Formula  Symmetry  System  Functional  Remark  Result  experiment
PdAu  R-3m  +2.4% uniaxial deformation along [1-100], cell otherwise fixed  rev-vdW-DF2  doubtful: the average over energy may be far from the value at the Fermi level itself, and can even change the other way  N(E) within ~0.2 eV of E_F 0.685 states/eV per atom  -
rutile SnO2  P42/mnm  -  GW (G₀W₀@PBE)  -  computed electronic band gap 2.40 eV  band gap = 3.6 eV (n-type)
TiNb2CN2  P3m1  -  DFT-PBEsol  -  average volume per atom 10.3 Å³/atom  -
CsCrP2Se7  C2  -0.5% uniaxial strain along [100]  PBE0  -  magnetic moment per atom 0.27 μ_B/atom  -
ZrTiSn2  Pmn21  -2.25% biaxial strain in the (010) plane  r2SCAN+SOC  doubtful  N(E) within ~0.2 eV of E_F 0.362 states/eV per atom  -
Ru6Rh7Co  P3m1  -  DFT-PBE  -  average volume per atom 13.7 Å³/atom  -
NbAg  Cmmm  -  DFT-PBEsol  -  crystal density 9.860 g/cm³; average nearest-neighbor distance ⟨d_NN⟩ 2.701 Å; ⟨d⟩ from the Nb site to its 14 NNs 2.992 Å  -
LaAgSb2  P4/nmm  -  DFT (r2SCAN)  -  average volume per atom 26.8 Å³/atom  -
HfTi4Se10  P-3m1  -0.75% uniaxial strain parallel to [1-100]  PBE+D3(BJ)  -  computed electronic band gap 0.00 eV  -
K4HgP2  R-3m  -  HSE06@PBE  -  computed electronic band gap 1.65 eV  -
GaAlN2  R3m  under +6.75% shear between [11-20] and [1-100]  DFT-PBEsol  -  E_strain 20.43 meV atom⁻¹; τ 8.868 GPa  -
WGeSi  I4mm  +1.5% biaxial strain parallel to (100)  DFT-PBEsol  -  average volume per atom 14.5 Å³/atom  -
SnGe3O8  Cmmm  +2.4% uniaxial strain parallel to [010]  DFT-PBEsol  -  average volume per atom 10.3 Å³/atom  -
manganese(II) orthogermanate  P2_12_12_1  -  PBE+U  -  average volume per atom 12.7 Å³/atom  -
In6ClBr5  C2/m  -  HSE06@PBE  -  computed minimum direct band gap 1.530 eV  -
Sn2GeSiO8  Cmmm  -3% uniaxial strain parallel to [010]  PBE0@PBE  -  computed minimum direct band gap 4.193 eV  -
NdAu2Si2  I4/mmm  -  rSCAN  not the ground state  computed electronic band gap 0.00 eV  -
LiTe2O6  Fd-3m  -  DFT-PBE  -  average volume per atom 15.9 Å³/atom  -
ZnCdSSe  Pm  +2% uniaxial deformation along [010], cell otherwise fixed  HSE06@PBE  -  computed electronic band gap 1.82 eV  Cd0.5Zn0.5S0.5Se0.5 (wurtzite, P63mc): band gap = 2.45 eV (film, 300 K, optical transmission)
CrTiHfN3  P3m1  -  SevenNet-l3i5 (machine-learned potential)  -  B_0 195 GPa  -
fluorite silicon(IV) oxide  -  -  DFT-PBE  -  total energy with respect to the C2221 structure 1269 meV atom⁻¹  -
ZrTiP2Cl2  -  nanosheet, ε_biax = +0.5% in plane  DFT (r2SCAN)  doubtful: the gap is so narrow that the bands may be crossed or inverted  computed electronic band gap 0.11 eV  -
Na2FeO4  Cmcm  -2.4% biaxial strain in the (001) plane  DFT-PBE  -  lowest Γ-point phonon frequency excluding acoustic modes (imaginary reported as negative) -44.16 cm⁻¹  -
Co4HfZrSi4  C2/m  -2% uniaxial strain parallel to [100]  DFT-PBEsol  -  average volume per atom 13.0 Å³/atom  -